Sr2Cu2CoO2S2 in I4/mmm by HSE06 => calculated direct gap E_g^dir 2.64 eV
HoCuSeS in P3m1, no. 156, (10-12) surface by r2SCAN+rVV10 (remark: 4f levels left out) => χ (semilocal DFT) 3.40 eV, semilocal ionization energy 4.84 eV
Bi2GeO5 in Cmc21, no. 36 by HSE06 => calculated direct gap E_g^dir 3.87 eV, calculated band gap with SOC 3.59 eV, ρ_calc 7.96 g/cm3, signed distance to the hull of all other phases (positive above) 20 meV atom⁻¹ [experiment: Bi2GeO5 (orthorhombic, Cmc21): optical gap = 3.35 eV (powder, nanostructure, from absorption edge near 370 nm, nanosheet microflowers, UV-vis diffuse reflectance)]
Ag2CdSnTe4 in I-42m, no. 121 by r2SCAN => r2SCAN-calculated ε_inf 12.16
Pd20Sb7 in R-3, no. 148 by r2SCAN+rVV10 => ρ_calc 11.21 g/cm3, signed distance to the hull of all other phases (positive above) -6 meV atom⁻¹, cohesive energy of the solid 4.47 eV per atom, DOS at the Fermi level 0.34 per eV per atom [experiment: density = 11.3 g/cm³ (rhombohedral, X-ray diffraction)]
ZnHfN2 in P3m1, no. 156 by derived from a search for surface states (r2SCAN) => semi-local surface gap normalised to the bulk value, E_g,surf/E_g,bulk 91 %
Y6SbS4 in Cmcm by r2SCAN => ρ_calc 5.07 g/cm3, signed distance to the hull of all other phases (positive above) 8 meV atom⁻¹, cohesive energy of the solid 5.46 eV per atom, DOS at the Fermi level 0.56 per eV per atom
Bi2Fe4O9 in Pbam, no. 55 by r2SCAN => ρ_calc 6.41 g/cm3, signed distance to the hull of all other phases (positive above) -1 meV atom⁻¹, cohesive energy of the solid 4.81 eV per atom [experiment: density = 6.51 g/cm³ (orthorhombic, ceramic)]
Ag2InGaTe4 in I-4, no. 82 by r2SCAN+rVV10 => ρ_calc 5.94 g/cm3, signed distance to the hull of all other phases (positive above) 1 meV atom⁻¹, cohesive energy of the solid 3.05 eV per atom
Hf3SnN2 in P63/mmc, no. 194, (10-10) surface by RPBE (remark: on (10−10), next to Hf and Sn) => activation barrier E_a for dissociating gaseous N2 on the surface, calculated with the RPBE functional 0.91 eV, dissociation barrier of adsorbed N2 (RPBE) 1.56 eV, N2 dissociation TS energy (RPBE) 0.91 eV
Co3InSn2 in P6/mmm by r2SCAN => highest magnetic moment on any atom 1.21 μ_B, spontaneous magnetization 0.00 T, unsigned degree of spin polarisation at E_F 0.00 %, E(lowest non-FM order) − E(FM) -32 meV per magnetic atom
LiY3Te4 in I4/mmm, no. 139, (100) surface by r2SCAN => r²SCAN adsorption energy of H 0.04 eV, NH2 adsorption energy (r2SCAN) -0.93 eV, atomic hydrogen adsorption energy minus NH2 adsorption energy from the r²SCAN meta-GGA 0.97 eV
ScPdGa in Pnma, no. 62, (101) surface by r2SCAN => work function φ 3.73 eV
elemental phosphorus in C2/m, no. 12 by r2SCAN+rVV10 => cell volume per atom 25.9 Å³/atom [experiment: P (Cmce): volume = 19.03 Å³/atom (293 K, diffraction)]
HgBiSb in P3m1, no. 156 by r2SCAN => bulk modulus B 20 GPa
HfNb5C6 in C2/m, no. 12, V_C⁰ defect by r2SCAN with the RPA's correction => RPA-corrected E_f(V_X) for the most electronegative element X 0.34 eV